Calculated properties

PBEsol run on Mg4CoNiO6 (C2/m) finished: calculated band gap Eg = 0.00 eV
r2SCAN run on TiTaNi2Al4 (Pmm2), -3% uniaxial strain along [001], other dimensions held finished: calculated band gap Eg = 0.00 eV
r2SCAN run on TaW2B6 (R-3m), -1.5% uniaxial strain along [11-20], other dimensions held finished: calculated band gap Eg = 0.00 eV
LDA run on Ca2CoPt3 (C2/m) finished: calculated band gap Eg = 0.00 eV
r2SCAN run on Zn6SeS5 (P31m) finished: calculated band gap Eg = 2.59 eV
HSE06 run on MgPt2In (Fm-3m) finished: calculated band gap Eg = 0.00 eV
HSE06 run on Cs2SbOF5 (I4mm) finished: calculated band gap Eg = 5.02 eV
HSE06 run on Fe3Ge (Pm-3m), -3% uniaxial strain along [111], other dimensions held finished: calculated band gap Eg = 0.00 eV
evGW@r²SCAN run on Sr2ZnSe2F2 (P-4m2) finished: calculated band gap Eg = 4.23 eV
evGW@r²SCAN run on double perovskite Ba2ScTaO6 (Fm-3m) finished: calculated band gap Eg = 5.68 eV [expt.: band gap = 4.66 eV (powder, diffuse reflectance)]
HSEsol run on orthorhombic-II hafnium oxide, -3% uniaxial strain along [010] finished: calculated band gap Eg = 4.51 eV [expt.: unstrained HfO2 (monoclinic, P21/c): band gap = 5.7 eV]
HSE06 run on LaNbSe4 (I41/a) finished: calculated band gap Eg = 1.50 eV
TASK run on RbMgSb (P4/nmm) finished: calculated band gap Eg = 2.57 eV
PBEsol run on RhAsSe (Pca21) finished: calculated band gap Eg = 0.86 eV
HSE06 run on In4Al3P7 (R3m) finished: calculated band gap Eg = 1.98 eV
GW (G0W0@r²SCAN) run on Cd4BeTe5 (Imm2) finished: calculated band gap Eg = 1.97 eV